Computed values

In the lab, FeAsO4 (P21/c) shows a formation enthalpy of -899 kJ/mol, or -1.553 eV/atom (298.15 K, calorimetry). We ran r2SCAN+U on FeAsO4 (P3121) and found that its ΔE_f is -1.52 eV atom⁻¹. We ran r2SCAN+rVV10 on AgCu3S5 (#160) and found that its ΔE_f is -0.07 eV atom⁻¹. In the lab, FeVO4 (P-1) shows a formation enthalpy of -277.72 kcal/mol (298 K). We ran DFT-PBE on FeVO4 (#13) and found that its ΔE_f is -1.79 eV atom⁻¹. When W3AsTe5 (C2/m) is calculated with r2SCAN+rVV10, the ΔE_f is -0.05 eV atom⁻¹. We ran r2SCAN+U on Ba4Fe3O10 (#64) and found that its ΔE_f is -2.28 eV atom⁻¹. We ran r2SCAN+U on CaCo4O8 (C2/m) and found that its ΔE_f is -1.45 eV atom⁻¹. We ran r2SCAN+rVV10 on BaAu2SnS4 (#20) and found that its ΔE_f is -0.89 eV atom⁻¹. When K2PtI5 (#83) is calculated with r2SCAN+rVV10, the ΔE_f is -0.90 eV atom⁻¹. We ran DFT-r2SCAN on Mo3C (#167) and found that its ΔE_f is -0.01 eV atom⁻¹. When Na2NiTiO4 (#10) is calculated with DFT-r2SCAN, the ΔE_f is -2.27 eV atom⁻¹. When K3Mo5O15 (#127) is calculated with r2SCAN+U, the ΔE_f is -2.06 eV atom⁻¹. When AsS2BrF6 (#1) is calculated with r2SCAN+D4, the ΔE_f is -1.59 eV atom⁻¹.